Q: What does GW (G0W0@HSE06) give for Zn4As2IBr (I-4) (+1.6% biaxial strain in the (100) plane, other dimensions held)?
A: The calculated smallest direct gap is 2.534 eV.

Task: estimate the LDA result for the lanthanum yttrium thallium sulfide LaYTl2S4 (P2/m, no. 10).
Answer: calculated band gap 1.53 eV

Task: estimate the r²SCAN result for intermetallic VAuGa2 (P4/mmm, no. 123).
Answer: volume 15.2 Å³/atom

Task: estimate the LDA result for the barium platinum germanide BaPtGe3 (I4mm, no. 107).
Answer: density of states within about 0.2 eV of the Fermi level 0.320 states/eV per atom

Task: estimate the r2SCAN0+SOC result for Na2WO2F4 (C2/m).
Answer: volume 14.9 Å³/atom
Measurements on Na2WO2F4 (Pbcn) find a volume of 13.99 Å³/atom (diffraction).

Task: estimate the PBEsol result for SrHfP2 (R-3m).
Answer: density of states within about 0.2 eV of the Fermi level 0.156 states/eV per atom, mean Fermi velocity 5.923 10⁵ m/s, shear modulus (Hill average) 53.83 GPa, Young's modulus (Hill average) 132.9 GPa, elastic constant C11 149.2 GPa and elastic constant C12 39.74 GPa

Q: What does PBEsol give for Ca4AsSe2Cl (I4/mmm, no. 139)?
A: The elastic constant C44 is 24.12 GPa, the Poisson's ratio (Hill average) is 0.226, the longitudinal speed of sound in a polycrystal is 4.970 km/s, the transverse speed of sound in a polycrystal is 2.959 km/s and the elastic Debye temperature is 332.8 K.

Q: What does r²SCAN give for the scandium aluminum silicide ScAl2Si (I-4m2, no. 119)?
A: The phonon-limited resistivity at 300 K is 13.9 μΩ cm.

Task: estimate the r²SCAN result for Sn2CGe (P6_3mc, no. 186) (biaxially strained by -2.4% in the (10-10) plane) (remark: without LO-TO splitting).
Answer: top optical phonon 572 cm-1

Task: estimate the HSE06 result for intermetallic PtRh2Ga (Cmmm, no. 65).
Answer: calculated band gap 0.00 eV

Task: estimate the PBEsol result for Rb2SBr6 (Fm-3m, no. 225).
Answer: shear modulus (Hill average) 7.47 GPa, Young's modulus (Hill average) 19.06 GPa, elastic constant C11 21.13 GPa, elastic constant C12 10.76 GPa and elastic constant C44 9.53 GPa

Task: estimate the LDA result for intermetallic Mg4IrPdIn2 (P-6m2, no. 187) (same cell size and shape as Mg4IrNiIn2).
Answer: density of states within about 0.2 eV of the Fermi level 0.484 states/eV per atom